Benchmark for Ba2Co2ClF7 (P21/m)

Volume. Measurements give 15.86 Å³/atom (diffraction). Calculations give 15.89 Å³/atom with r²SCAN+U.